Calculated properties

## Rb$_2$ZnSiTe$_4$ [I$\bar{4}$2m, #121]
PET-OMAD-S (machine-learned potential) results
remark: without LO-TO splitting
highest zone-center phonon: 346 cm⁻¹

## Rb4SSe [R-3m]
DFT (r2SCAN) results
remark: without LO-TO splitting
highest zone-center phonon: 163 cm⁻¹

## monoclinic gallium(II) telluride [C2/m, #12]
r2SCAN+D3(BJ) results
remark: without LO-TO splitting
highest zone-center phonon: 286 cm⁻¹
measured: highest zone-centre phonon 280 cm⁻¹ (monoclinic layered, 300 K, Raman spectroscopy)

## Mg2CdSe2Te [Cmc21], -2% uniaxial strain along [100]
DFT-PBEsol results
remark: without LO-TO splitting
highest zone-center phonon: 287 cm⁻¹

## RhPtCuAl [Pmmm, #47]
DFT-PBEsol results
remark: without LO-TO splitting
highest zone-center phonon: 294 cm⁻¹

## LaAuZn$_2$Al [Imm2, #44]
DFT-PBEsol results
remark: without LO-TO splitting
highest zone-center phonon: 259 cm⁻¹

## MgLaPd$_2$Al [I$\bar{4}$m2, #119]
DFT (r2SCAN) results
remark: without LO-TO splitting
highest zone-center phonon: 303 cm⁻¹

## Ca$_2$PbBr$_6$ [C2/m, #12], (001)-plane biaxial strain: +2.4%
HSE06+D3(BJ) results
remark: without LO-TO splitting
highest zone-center phonon: 227 cm⁻¹

## HfSiSe$_4$ [I4$_1$/amd, #141]
DFT (r2SCAN) results
remark: without LO-TO splitting
highest zone-center phonon: 470 cm⁻¹

## BaCdTe2 [I-4m2]
SevenNet-l3i5 (machine-learned potential) results
remark: without LO-TO splitting
highest zone-center phonon: 132 cm⁻¹

## In$_7$P$_3$As$_4$ [R3m, #160]
DFT-PBEsol results
remark: without LO-TO splitting
highest zone-center phonon: 319 cm⁻¹

## ScCuHfS4 [Imma]
PET-OMAD-S (machine-learned potential) results
remark: without LO-TO splitting
highest zone-center phonon: 362 cm⁻¹

## Si$_2$Sb$_2$TeSe$_5$ [P1, #1]
rVV10 results
remark: without LO-TO splitting
highest zone-center phonon: 501 cm⁻¹

## Ir$_2$PdZn$_4$ [I4/mmm, #139]
hybrid DFT (HSE06) results
remark: without LO-TO splitting
highest zone-center phonon: 255 cm⁻¹

## SrYAg$_2$ [P4/mmm, #123]
DFT-PBEsol results
remark: without LO-TO splitting
highest zone-center phonon: 141 cm⁻¹

## HfZrCuIn [I4/mmm, #139], at a pressure of 15 GPa
DFT (r2SCAN) results
remark: without LO-TO splitting
highest zone-center phonon: 243 cm⁻¹